Calculated properties

With PBEsol, we obtain for MgP2 (No. 33) an effective mass of electrons of 0.49 m₀.

With PBEsol, we obtain for Ge2Ta2TiZr (No. 107) an elastic constant C33 of 319.6 GPa, an elastic constant C44 of 66.88 GPa and a ν_VRH of 0.342.

Calculations on BeTe (No. 129) with PET-MAD-S 1.6+D3(BJ) (machine-learned potential) yield a V/N of 23.7 Å³/atom.

Calculations on Ga3Ge2RhZr3 (No. 189) with PBEsol yield a V/N of 16.9 Å³/atom.

Calculations on AlZr2 (No. 140) (on the lattice of Zr2Si) with PBEsol yield a ρph(300 K) in the ab plane of 46.85 μΩ·cm, a phonon-limited electrical resistivity ρc at room temperature of 30.45 μΩ·cm, a λ of 0.564 and a conduction-electron mean free path at room temperature of 3.144 nm. As measured, unstrained AlZr2 (phase not stated) has a resistivity of 80 μΩ cm (293 K).

Calculations on C3Nb2W (No. 8) with r2SCAN yield a ρ(300 K) of 57.5 μΩ·cm.

Calculations on AgCa2CuP2 (No. 187) with PET-MAD-S 1.6 (machine-learned potential) yield a bulk modulus B0 of 70 GPa.

With PBEsol, we obtain for AlNbV (No. 74) a V/N of 15.2 Å³/atom.

With r2SCAN, we obtain for orthorhombic ZnGeN2 (Pna21) (+2.25% biaxial strain in the (001) plane, other dimensions held) a frequency of the lowest Γ-point optical mode (negative values denote imaginary frequencies) of 129.8 cm⁻¹, an average ε∞ of 5.693 and a directionally averaged long-wavelength refractive index of 2.386. As measured, ZnGeN2 (Pna21) has a refractive index of 2.34 (film, at 632.8 nm, in the basal plane, TM guided mode, assumed to be n_y).

Calculations on AlSb (No. 194) with LDA (remark: without LO-TO splitting) yield a maximum zone-center phonon frequency (no LO-TO splitting) of 275 cm⁻¹. In experiments on AlSb (F-43m), the highest zone-centre phonon is 319 cm⁻¹ (infrared reststrahlen reflectivity).

With rev-vdW-DF2, we obtain for PtSSnTe3 (No. 156) (+0.5% uniaxial strain along [11-20]) an electronic density of states near the Fermi level (within about 0.2 eV) of 0.499 states/eV per atom, a strain-induced change in total energy of 0.111 meV atom⁻¹ and an applied uniaxial stress (σ > 0 for tension) of 0.278 GPa.

With TM, we obtain for GaMg4Zn (No. 123) a formation enthalpy of -0.05 eV/atom.

With PBEsol, we obtain for Mo2Nb2RhTa (No. 107) (remark: without LO-TO splitting) a maximum zone-center phonon frequency (no LO-TO splitting) of 258 cm⁻¹.

With LDA, we obtain for CsLiSe (No. 129) an elastic constant C13 of 18.13 GPa, an elastic constant C33 of 37.75 GPa, an elastic constant C44 of 11.87 GPa, a ν_VRH of 0.258, an isotropic aggregate VP of 3.133 km s⁻¹ and an isotropic aggregate VS of 1.790 km s⁻¹.

Calculations on NaLiCo2O4 (R-3m) (1 + 1 superlattice) with PBEsol yield a bulk modulus B0 of 155 GPa.

With PBEsol, we obtain for Al2Ga3N3P2 (No. 160) a bulk modulus B0 of 124 GPa.

Calculations on In4SbPBi2 (I-4) with PBEsol yield an isotropic aggregate VS of 1.721 km s⁻¹ and a Debye temperature (elastic) of 177.8 K.

With AM05, we obtain for H6MnNa3 (No. 148) (-1.2% biaxial strain in the (11-20) plane) a largest atomic spin magnetic moment of 2.121 Bohr magnetons.

Calculations on Hf3Sn2Zr (No. 115) with SCAN+rVV10 yield a V/N of 21.7 Å³/atom.

Calculations on As2Ga4GeSe (No. 121) with HSE06 yield a formation enthalpy of -0.41 eV/atom.

With WC, we obtain for O2Pb (No. 141) (+3% biaxial strain in the (100) plane, other dimensions held) an electronic density of states near the Fermi level (within about 0.2 eV) of 0.736 states/eV per atom.

With rMS-RPBEl, we obtain for I6K3Y (No. 148) a formation enthalpy of -1.54 eV/atom.

With r2SCANh, we obtain for Al3AsInP3 (No. 156) a calculated band-gap energy of 2.24 eV.

With r2SCAN, we obtain for Ba4BiO10Y3 (No. 1) a calculated band-gap energy of 3.51 eV.

Calculations on CdHg2STe3Zn (No. 38) with PET-OMat-S (machine-learned potential) yield a V/N of 32.3 Å³/atom.

Calculations on BaNi2As2 (P-3m1) with AM05 yield a V/N of 20.0 Å³/atom.

With PBEsol, we obtain for SrAl2O4 (C2) (-0.75% biaxial strain in the (010) plane) a low-frequency dielectric constant of 12.4.

With LDA, we obtain for AlO2Rb (No. 122) an effective mass of electrons of 0.38 m₀.

With HSE06, we obtain for Cu2ZnSiSeSTe2 (Cm) a mass density of 5.236 g cm⁻³, an average nearest-neighbour interatomic distance of 2.348 Å, a unit-cell edge length a of 7.978 Å, a b of 8.188 Å, a cell length c of 6.934 Å and a β (conventional cell) of 124.7 °.

Calculations on HgMg3S2Se2 (No. 160) with LDA (remark: doubtful) yield a low-frequency dielectric constant of 9.4.

With PBEsol, we obtain for O4ScTa (No. 15) (-2.4% biaxial strain in the (001) plane) (remark: without LO-TO splitting) a maximum zone-center phonon frequency (no LO-TO splitting) of 830 cm⁻¹.

Calculations on CaSn2S3 (I4/mmm) (+1.5% uniaxial strain along [100]) with PET-OMAD-S (machine-learned potential) yield a V/N of 23.5 Å³/atom.